First-principles data

Experimentally, Ba2YInSe5 (Cmc21) has a volume of 29.37 Å³/atom (153 K, diffraction).
Task: estimate the MS2 result for Ba2YInSe5 (space group Cmc21, No. 36).
Answer: volume 30 Å³ per atom

In the lab, PtCu3 (Pm-3m) shows a formation enthalpy of -43.2 kJ/mol.
Q: What does HSE06, corrected for spin-orbit coupling give for PtCu3 (space group Pm-3m)?
A: The formation energy is -0.2 eV per atom.

Task: estimate the DFT-PBE result for Ba2TiO4 (space group P21/c).
Answer: lattice constant a 6.211 Å, lattice constant c 11.959 Å and cell angle β 117.46 degrees

As measured, FeCl2 (R-3m) has a volume of 21.91 Å³/atom (diffraction).
Q: What does RPBE give for lawrencite (FeCl2) (space group R-3m, No. 166)?
A: The volume is 28 Å³ per atom.

Measurements on Zn3P2S8 (P-4n2) find a band gap of 3.12 eV (optical).
Task: estimate the HSE06 with spin-orbit coupling result for Zn3P2S8 (space group P-4n2, No. 118) (on the r2SCAN structure).
Answer: theoretical band gap 3.5 eV

Experimentally, HoPO4 (I41/amd) has a bulk modulus of 152 GPa (zircon, single crystal, 300 K, high-pressure single-crystal XRD).
Q: What does r2SCAN, Reuss's bound, as under hydrostatic pressure give for HoPO4 (space group I41/amd, No. 141)?
A: The bulk modulus is 152 GPa.

Task: estimate the r2SCAN0 result for brownmillerite Ca2Fe2O5.
Answer: bulk modulus 147 GPa

In the lab, Nb2AlC (P63/mmc) shows a Debye temperature of 540 K (211 MAX phase, calorimetric).
Task: estimate the DFT (r2SCAN) result for 211 MAX phase Nb2AlC.
Answer: Debye temperature 583 K

Q: What does RPBE give for Cu3Mg(OH)6Cl2 (space group P-3m1, No. 164)?
A: The theoretical band gap is 0.8 eV.

In experiments on EuS (Fm-3m), the C11 is 130 GPa (ultrasonic velocity) and the C12 is 11 GPa (ultrasonic velocity).
Task: estimate the revPBE+D3 result for rock-salt EuS.
Answer: isotropic shear modulus 42.7 GPa, isotropic Young's modulus 102 GPa, isotropic Poisson's ratio 0.196, elastic constant C11 162 GPa, elastic constant C12 2.8 GPa and elastic constant C13 2.8 GPa

Q: What does LAK give for BiCdO2Cl (space group P21/m, No. 11)?
A: The theoretical band gap is 3.4 eV.

Measurements on CdSe (F-43m) find a = 6.05 Å (β (cubic)).
Task: estimate the r2SCAN+D4 result for sphalerite-type CdSe.
Answer: lattice constant a 6.111 Å